How well do first-principles methods describe BaYMn2O5 (P4/nmm)?

Lattice constant c: experiment: 7.65 Å (diffraction); 7.655 Å (powder, X-ray diffraction) | calculated: PBE+U 7.758 Å
Lattice constant a: experiment: 5.55 Å (powder, X-ray diffraction); 5.547 Å (diffraction) | calculated: PBE+U 5.609 Å
Volume: experiment: 13.08 Å³/atom (diffraction) | calculated: PBE+U 13.56 Å³/atom; r²SCAN+U 13.09 Å³/atom
Net moment: experiment: 0.1056 μB (saturation moment per atom, powder, magnetization) | calculated: r²SCAN 0 μB/atom; PBE+U 0 μB/atom; r²SCAN+U 0 μB/atom